CdAu₄Ge₂S₇ [Cc] / DFT-HSE06 / calculated band gap 2.13 eV
Ba₅MgIr₄O₁₈ [P1] / DFT-HSE06 / calculated band gap 2.20 eV
Ga₃O₃(PO₄) [R3m] / DFT-HSE06 / calculated band gap 5.39 eV
LuYO3 [P3m1] / an optimally tuned hybrid with spin-orbit coupling / calculated band gap 6.51 eV
In₈Tc(PF₆)₇F₆ [P1] / DFT-r2SCAN / calculated band gap 1.31 eV
KSb₂Se₄ [P-1] / DD-RSH-CAM with spin-orbit coupling / calculated band gap 1.68 eV
Cs₂In₄O₇ [P-31m] / DFT-HSE06 / calculated band gap 3.02 eV
wurtz-stannite Ag₂HgGeS₄ / DD-r2SCANH with spin-orbit coupling / calculated band gap 1.44 eV
Cu₉Ag [Pmmm] / DFT-r2SCAN / calculated band gap 0.00 eV
CaWO4 [I41/a] / DFT-HSE06 / calculated band gap 5.66 eV
In₈Sb(AsF₆)₇F₆ [R-3] / DFT-r2SCAN / calculated band gap 3.63 eV
BeZnGe2Sb4 [I-42m] / HSEsol / calculated band gap 0.00 eV
TiNbSbO₆ [P-1], start: r²SCAN / GW (G0W0@r2SCAN) / calculated band gap 3.95 eV
pyrochlore Y2Ge2O7 [Fd-3m] / DFT-r2SCAN / calculated band gap 4.01 eV
NdBO₃ [P-1] / r2SCAN+rVV10 (remark: 4f levels left out) / calculated band gap 5.50 eV
Ag₂HgGeSeS₃ [Cm] / DFT-HSE06 / calculated band gap 1.10 eV
Tl₂HgSnSe₄ [I-42m] / DFT-HSE06 / calculated band gap 1.13 eV [measured: band gap = 1.26 eV]
Sr₂Zn₂As₃ [C2/m] / r2SCAN+rVV10 / calculated band gap 0.35 eV
CsYZnSe₃ [Cmcm] / DFT-HSE06 / calculated band gap 3.05 eV [measured: band gap = 2.29 eV ((001) face, optical)]
AgMg₁₅S₁₆ [I4/mmm] / r2SCANh / calculated band gap 0.81 eV
AuCdSb [F-43m] / DFT-r2SCAN / calculated band gap 0.00 eV
Au8VO4(AsO4)7 [C2] / DFT-HSE06 / calculated band gap 3.28 eV
Ba₂Bi₂O₅ [P2₁/c] / DFT-HSE06 / calculated band gap 2.81 eV
V₃PdCu [P4/nmm] / DFT-r2SCAN / calculated band gap 0.00 eV
BaTi(AsO₄)₂ [C2/m] / DFT-HSE06 / calculated band gap 4.36 eV
GaPO4 [C2221] / G0W0 with spin-orbit coupling / calculated band gap 8.38 eV [measured: GaPO4 (P3121): band gap = 7.1 eV]
beta-CdP₂ [P4₃2₁2] / revTPSS / calculated band gap 1.48 eV [measured: band gap = 2.02 eV (single crystal, 293 K)]
Lu₂Te₄O₁₁ [C2/c] / DFT-HSE06 / calculated band gap 4.61 eV
Zr₃Te₂ [I4/mmm] / optB86b-vdW / calculated band gap 0.00 eV
sulvanite-type Cu₃TaS₄ / an optimally tuned hybrid with spin-orbit coupling / calculated band gap 3.23 eV [measured: band gap = 2.75 eV (powder, optical measurement)]
Ba5Sb2O2 [Ima2] / DD-r2SCANH with spin-orbit coupling / calculated band gap 1.83 eV
G-type La₂Si₂O₇ / DFT-HSE06 / calculated band gap 6.94 eV